DFT results

Calculations on radium cadmium osmium oxide (Ra2CdOsO6) in Fm-3m, No. 225 with r2SCAN yield a computed band gap of 0.00 eV. With HSE06, we obtain for rubidium zinc scandium chloride (RbZnScCl6) in P-31c, No. 163 a computed band gap of 5.34 eV. Calculations on Sn2WF8 in C2/m with HSE06 yield a computed band gap of 2.01 eV. With HSE06, we obtain for vanadium oxide (VO2) in Cc, No. 9 a computed band gap of 2.11 eV. As measured, VO2 (monoclinic M1, P21/c) has a band gap of 0.6 eV. With HSE06, we obtain for scandium aluminum chromium sulfide (Sc2AlCrS6) in R3, No. 146 a computed band gap of 1.98 eV. Calculations on CuZn2Ta2O8 in C2/c with HSE06 yield a computed band gap of 3.37 eV. Calculations on cesium sodium magnesium hydride (Cs2NaMg2H7) in I4/mmm, No. 139 with r2SCAN+rVV10 yield a computed band gap of 3.51 eV. Calculations on praseodymium iron oxide (Pr3Fe5O12) in Ia-3d, No. 230 with r2SCAN+U (remark: 4f levels left out) yield a computed band gap of 2.13 eV. With r2SCAN+U, we obtain for manganese tantalum oxide (MnTa2O6) in P-31m, No. 162 a computed band gap of 3.26 eV. With HSE06, we obtain for celsian (Al2BaO8Si2) a computed band gap of 6.65 eV. Calculations on TlGdMnSe3 in Cmcm with HSE06 yield a computed band gap of 2.44 eV. With HSE06, we obtain for C7H3N3O4 in Pbcn, No. 60 a computed band gap of 3.36 eV. Calculations on MgSnP2O7 in P21/c with HSE06 yield a computed band gap of 4.76 eV. With r2SCAN, we obtain for intermetallic Ba2Pd2Sn in Fdd2, No. 43 a computed band gap of 0.00 eV. With HSE06, we obtain for HPSr2 in P21/c, No. 14 a computed band gap of 2.31 eV. With r2SCAN+U+rVV10, we obtain for AgFeCl3 in C2/m a computed band gap of 3.00 eV.